First-principles data

When Mg2CdSb2 (Ibca, no. 73) is calculated with r2SCAN meta-GGA, the ρ_calc is 4.51 g cm⁻³, the decomposition energy ΔE_d (compound minus competing phases) is 12 meV per atom and the crystal binding energy relative to isolated atoms is 2.27 eV/atom. When Y2CoIn (P4/mmm, no. 123) is calculated with r2SCAN meta-GGA (remark: the magnetic order is undecided), the maximum on-site magnetic moment is 1.55 μ_B, the magnetization is 0.10 T, the spin polarization ratio at the Fermi energy (absolute value) is 10 % and the energy of the lowest non-ferromagnetic order relative to the ferromagnetic state is 0.0 meV per magnetic atom. We ran r²SCAN+rVV10 on Li8Cd4InSn2SbTe16 (P-4m2, no. 115) and found that its ρ_calc is 4.85 g cm⁻³, its decomposition energy ΔE_d (compound minus competing phases) is 41 meV per atom and its crystal binding energy relative to isolated atoms is 2.83 eV/atom. When LaNi4Ga (Cmmm, no. 65) is calculated with r2SCAN meta-GGA, the volume is 14.6 Å³/atom. When SLAO (SrLaAlO4) (C2/m, no. 12) is calculated with r2SCAN meta-GGA, the ρ_calc is 5.92 g cm⁻³, the decomposition energy ΔE_d (compound minus competing phases) is -14 meV per atom and the crystal binding energy relative to isolated atoms is 6.40 eV/atom. Measurements on SrLaAlO4 (tetragonal, I4/mmm) find a density of 5.93 g/cm³. We ran HSE06 hybrid DFT on Na2HfGeO5 (P21/c, no. 14) and found that its computed E_gap is 5.08 eV. When CsSc3Te4 (R-3m, no. 166) is calculated with r2SCAN meta-GGA, the shear modulus is 24 GPa and the E is 61 GPa. We ran r²SCAN+rVV10 on ZnSbO3F (P-1, no. 2) and found that its B_0 is 167 GPa. When MoSeS (P63mc) is calculated with HSE06+D3, the computed E_gap is 1.10 eV. In experiments on MoSeS (P3m1), the optical gap is 1.78 eV (film, 1 layer, 0 K, photoluminescence of the neutral exciton). We ran r2SCAN meta-GGA on Sc2Fe (P-1, no. 2) and found that its E_f is 0.03 eV/atom. When LiInN (P-6m2, no. 187) is calculated with HSE06 hybrid DFT, the computed smallest direct band-gap energy E_g,dir is 1.43 eV. When Na7Mg8CdOF23 (P1, no. 1) is calculated with r²SCAN+rVV10, the volume is 11.0 Å³/atom. We ran r²SCAN+rVV10 on CuAlSn2P4 (Pmn21, no. 31) and found that its ρ_calc is 4.30 g cm⁻³, its decomposition energy ΔE_d (compound minus competing phases) is 10 meV per atom and its crystal binding energy relative to isolated atoms is 3.89 eV/atom. We ran rev-vdW-DF2 on hafnium triselenide (HfSe3) (P21/m, no. 11) and found that its volume is 23.4 Å³/atom. We ran r²SCAN+rVV10 on AgTaF8 (P-1, no. 2) and found that its magnetic moment per atom is 0.00 μ_B/atom. When MgPdTeO6 (Pnc2, no. 30) is calculated with r2SCAN meta-GGA, the shear modulus is 100 GPa and the E is 253 GPa.